Calculated properties

[PBE] rock-salt ZrN: single-crystal elastic constant C44 = 116.4 GPa, Voigt-Reuss-Hill Poisson ratio ν_VRH = 0.252, speed of sound (longitudinal, polycrystalline) = 7.892 km s⁻¹, polycrystalline shear wave velocity = 4.542 km s⁻¹, ΘD (elastic) = 653.4 K [measured: C44 = 138 GPa (295 K, neutron scattering), Poisson's ratio = 0.25, Debye temperature = 515 K (calorimetric)]
[SevenNet-0 (machine-learned potential)] RbNi2As2 in I4/mmm (remark: doubtful: it relaxed to a cell whose proportions differ from the given one's by over 8%): single-crystal elastic constant C44 = 20.58 GPa, Voigt-Reuss-Hill Poisson ratio ν_VRH = 0.304, speed of sound (longitudinal, polycrystalline) = 3.530 km s⁻¹, polycrystalline shear wave velocity = 1.874 km s⁻¹, ΘD (elastic) = 226.5 K
[PBE] Ti4GeSi in P-6m2: single-crystal elastic constant C44 = 72.68 GPa
[MACE-MPA-0 (machine-learned potential)] KCeTiO4 in P4/nmm: single-crystal elastic constant C44 = 35.54 GPa, Voigt-Reuss-Hill Poisson ratio ν_VRH = 0.280, speed of sound (longitudinal, polycrystalline) = 5.465 km s⁻¹, polycrystalline shear wave velocity = 3.020 km s⁻¹, ΘD (elastic) = 410.8 K